Task: estimate the DFT-PBEsol result for Al2Ni4CoSi3 (Amm2).
Answer: heat of formation -0.57 eV atom⁻¹

Q: What does MACE-MPA-0+D3(BJ) (machine-learned potential) give for cubic boron phosphide?
A: The heat of formation is -0.46 eV atom⁻¹.
Experiment gives BP (F-43m) a formation enthalpy of -115.5 kJ/mol (298 K, fluorine combustion calorimetry).